Crystal & Space group & Case & Functional & Remark & Result & measured \\
\hline
MoNbTi2O8 & C2/m, #12 & -3% equibiaxial strain in (010), other strain components zero & PBEsol & - & DOS within ~0.4 eV of E_F 0.441 states/eV per atom; spin polarization around the Fermi energy 16.02 %; maximum local spin moment 1.070 Bohr magnetons; E(ε) − E(0) 36.86 meV per atom; half-trace of the in-plane stress tensor (compression negative) -18.85 GPa & - \\
MgZn2Te3 & Imm2 & +3% biaxial strain in the (001) plane & mBJ & - & hole eff. mass (directional harmonic avg.) 0.389 m₀ & - \\
CoNi2Si6 & Immm, #71 & -1.5% equibiaxial strain in (001), other strain components zero & r2SCAN & - & DOS within ~0.2 eV of E_F 0.115 states/eV per atom & - \\
MnS & Cmc2_1, #36 & under uniaxial strain of -0.75% in the [100] direction & PBEsol & - & distance from S to its farthest first-shell neighbor 2.330 Å; mean ε_trans 0.258 % & - \\
Ga3Zn & Pm-3m, #221 & - & AM05 & - & DOS within ~0.2 eV of E_F 0.327 states/eV per atom; average Fermi velocity 15.52 10⁵ m/s & - \\
SnSi3O8 & Pmmm, #47 & +2% biaxial strain parallel to (001) & CHGNet 0.3.0 (machine-learned potential) & - & volume per atom 9 Å³/atom & - \\
WSn3S3Se5 & P3m1 & - & rev-vdW-DF2 & - & volume per atom 24 Å³/atom & - \\
InN & P-6m2 & - & SevenNet-l3i5 (machine-learned potential) & - & volume per atom 14 Å³/atom & InN (P63mc): volume = 15.39 Å³/atom (diffraction) \\
InS & - & 2D slab, same cell size and shape as InSe & SevenNet-l3i5 (machine-learned potential) & - & lowest q = 0 optical phonon frequency ν_opt (minus sign if imaginary) 36.85 cm^-1 & - \\
InGaAs2 & R-3m & - & r2SCAN & - & calculated density 6.642 g/cm^3; mean distance to the closest neighbouring atom 2.717 Å; length of lattice vector a 3.894 Å; unit-cell parameter c 19.09 Å; As-site bond length averaged over the 6 nearest neighbours 2.757 Å & - \\
Sc6NiTe2 & P-62m, #189 & - & LDA & - & DOS within ~0.2 eV of E_F 1.286 states/eV per atom & - \\
rutile MgF2 & P42/mnm & - & HSE06@PBE & - & calculated band gap 9.5 eV & band gap = 12.2 eV \\
fcc Ti & - & - & r2SCAN & doubtful: it includes the strain energy of another functional's geometry & energy per atom referenced to the P6/mmm structure 89.25 meV per atom & - \\
CrNbO4 & I-4m2 & +2% biaxial strain in the (001) plane & LDA & - & net spin moment 0.5 μB per atom & - \\
TaNbC2 & P4/mmm, #123 & - & PET-MAD-S 1.6 (machine-learned potential) & - & single-crystal elastic constant C44 86.13 GPa; isotropic Poisson ratio (VRH) 0.260; longitudinal acoustic velocity (polycrystalline average) 6.121 km/s; transverse sound velocity v_t of the polycrystalline aggregate 3.485 km/s; Θ_D (elastic) 515.4 K & - \\
Al3NO3 & R-3m & +2% uniaxial strain along [0001], other dimensions held & PBE & - & E(ε) − E(0) 5.281 meV per atom; applied uniaxial stress (σ > 0 for tension) 8.964 GPa & - \\
hexagonal diamond (C) & - & +2% biaxial strain parallel to (0001) & PBEsol & - & electron effective mass 0.38 m₀ & unstrained C (diamond, Fd-3m): electron mass = 0.386 m_e (single crystal, conductivity, time-resolved cyclotron resonance) \\
BeCd2HgS4 & Pmm2 & - & WC & - & electron effective mass 0.14 m₀ & - \\
In & I4/mmm & - & r2SCAN & - & DOS within ~0.2 eV of E_F 0.461 states/eV per atom; average Fermi velocity 15.35 10⁵ m/s; single-crystal elastic constant C11 37.33 GPa; single-crystal elastic constant C12 45.84 GPa; single-crystal elastic constant C13 40.51 GPa; single-crystal elastic constant C33 38.83 GPa & C11 = 45.35 GPa (bct, single crystal, 300 K), C12 = 39.5 GPa (single crystal, 293 K), C13 = 40.5 GPa (single crystal, 293 K), C33 = 44.4 GPa (single crystal, 293 K) \\
WC-type MoN & P-6m2, #187 & - & LAK & - & DOS within ~0.2 eV of E_F 0.517 states/eV per atom; average Fermi velocity 6.621 10⁵ m/s & - \\
In2TeP & Imma, #74 & - & r2SCAN+D3(BJ) & - & distance from P to its farthest first-shell neighbor 2.688 Å & - \\
Y3Sc2InN6 & Cm & +1% biaxial strain in the (001) plane & PBEsol & - & E(ε) − E(0) 2.900 meV per atom; half-trace of the in-plane stress tensor (compression negative) 3.684 GPa & - \\
spinel Co2AlO4 & - & - & PBE & - & ΔE_f -1.5 eV/atom & - \\
InGaSe2 & - & 2D slab & LDA & - & lowest q = 0 optical phonon frequency ν_opt (minus sign if imaginary) 44.97 cm^-1 & - \\